DFT results

crystal & symmetry & system & functional & remark & highest Γ-point phonon frequency [cm⁻¹] & experiment \\
\hline
ordered HfS0.5Se0.5Te & P3m1 & - & rVV10 & without LO-TO splitting & 282 & - \\
BaMgO2 & P3_121 & - & r2SCAN meta-GGA & without LO-TO splitting & 637 & - \\
OsSi4P4 & P1 & +3% axial strain along [010] at fixed cross-section & r2SCAN meta-GGA & without LO-TO splitting & 509 & - \\
C3BrN & P2_1/m & - & r2SCAN+D3(BJ) & doubtful: it relaxed to a cell whose proportions differ from the given one's by over 8%; without LO-TO splitting & 2309 & - \\
Mg2CoSn & P6_3/mmc & ε_[11-20] = -2%, uniaxial & HSE06 hybrid DFT & without LO-TO splitting & 298 & - \\
strontium stannate & C2/m & cell parameters taken from CaSnO3 & r2SCAN meta-GGA & without LO-TO splitting & 749 & - \\
Nb7Au & P4/mmm & - & DFT (PBEsol) & without LO-TO splitting & 245 & - \\
Mg3SnO & Pm-3m & - & DFT (PBEsol) & without LO-TO splitting & 322 & - \\
KAu2P2 & I4/mmm & - & BEEF-vdW & without LO-TO splitting & 370 & - \\
cubic Laves phase NbCr2 & - & (001) plane strained biaxially by +0.5% & DFT (PBEsol) & without LO-TO splitting & 413 & - \\
spinel cadmium indate & - & +1% axial strain along [001] at fixed cross-section & DFT (PBEsol) & without LO-TO splitting & 572 & - \\
ScTa5 & Cmmm & - & DFT (PBEsol) & without LO-TO splitting & 229 & - \\
ordered Mg0.5Hg0.5Te & P-4m2 & (001) plane strained biaxially by -0.5% & r2SCAN meta-GGA & without LO-TO splitting & 252 & - \\
C2BrNO & P-1 & P = 1.5 GPa & SevenNet-l3i5+D3(BJ) (machine-learned potential) & without LO-TO splitting & 2275 & - \\
NaBi2TaO6 & R3 & - & DFT (PBEsol) & without LO-TO splitting & 711 & - \\
Hf2CN4 & P-3m1 & - & DFT (PBEsol) & without LO-TO splitting & 2122 & - \\
SrTiPd2Al & I-4m2 & - & MACE-MPA-0 (machine-learned potential) & without LO-TO splitting & 256 & - \\
Ca2Sn3 & Immm & - & MACE-MPA-0 (machine-learned potential) & without LO-TO splitting & 155 & - \\
Nb10MnRe & I4/mmm & - & MACE-MPA-0 (machine-learned potential) & without LO-TO splitting & 239 & - \\
MgZr3N & Pmmm & ε_[100] = -3.6%, uniaxial & PET-OMAD-S (machine-learned potential) & without LO-TO splitting & 607 & - \\
silver indium selenide & R-3m & ε_[1-100] = +1.5%, uniaxial & DFT (PBEsol) & without LO-TO splitting & 162 & unstrained AgInSe2 (I-42d): highest zone-centre phonon = 219 cm⁻¹ (single crystal, polarised far-infrared reflectivity at room temperature) \\
InAl3N3As & Pm & P = 4 GPa & r2SCAN meta-GGA & without LO-TO splitting & 744 & - \\
ordered Cd0.5Hg0.5Se & P-4m2 & P = 8 GPa & PET-OMAD-S (machine-learned potential) & without LO-TO splitting & 227 & - \\
nickel monoaluminide & Pmmn & - & r2SCAN meta-GGA & without LO-TO splitting & 370 & - \\